{"compound": "Cu8Ir(BC2N2)(BC4N4)7(CN)N", "space_group": "P1", "method": "HSE06 hybrid DFT", "calculated band gap Eg [eV]": 1.70}
{"compound": "D023 MnPd3", "method": "r2SCAN meta-GGA", "calculated band gap Eg [eV]": 0.00}
{"compound": "RbAuTe", "space_group": "Pmma", "method": "r²SCANh", "calculated band gap Eg [eV]": 1.71}
{"compound": "Zr10AlSb6", "space_group": "P-31m", "method": "r2SCAN meta-GGA", "calculated band gap Eg [eV]": 0.00}
{"compound": "AlTe", "space_group": "P63/mmc", "method": "HSE06+D3", "calculated band gap Eg [eV]": 1.12}
{"compound": "Cu2CdSiSe4", "space_group": "Pmn21", "method": "HSE06 hybrid DFT", "calculated band gap Eg [eV]": 1.57}
{"compound": "ZnMn15O4F24", "space_group": "Cm", "method": "r²SCAN+U", "calculated band gap Eg [eV]": 2.58}
{"compound": "PtGa3(NO2)4(NO3)16", "space_group": "C2", "method": "HSE06 hybrid DFT", "calculated band gap Eg [eV]": 2.72}
{"compound": "GaTaF6", "space_group": "C2/c", "system": "no spin", "method": "r2SCAN meta-GGA", "calculated band gap Eg [eV]": 3.97}
{"compound": "Mn2SiO4", "space_group": "Pnma", "method": "r²SCANh", "calculated band gap Eg [eV]": 3.41}
{"compound": "CaAg2Se2", "space_group": "P-3m1", "method": "HSE06 hybrid DFT", "calculated band gap Eg [eV]": 1.49}
{"compound": "V3Zn3N", "space_group": "Fd-3m", "method": "HSE06 hybrid DFT", "calculated band gap Eg [eV]": 0.00}
{"compound": "ErMn2O5", "space_group": "Pbam", "method": "HSE06 hybrid DFT", "remark": "4f levels left out", "calculated band gap Eg [eV]": 3.16}
{"compound": "antifluorite Li2O", "method": "r2SCAN meta-GGA", "calculated band gap Eg [eV]": 5.77, "experimental value": "optical gap 6.6 eV (optical absorption)"}
{"compound": "HAsO3", "space_group": "P21/c", "method": "HSE06 hybrid DFT", "calculated band gap Eg [eV]": 5.99}
{"compound": "inverse spinel Mg2TiO4", "space_group": "Imma", "method": "DD-RSH-CAM", "calculated band gap Eg [eV]": 6.11}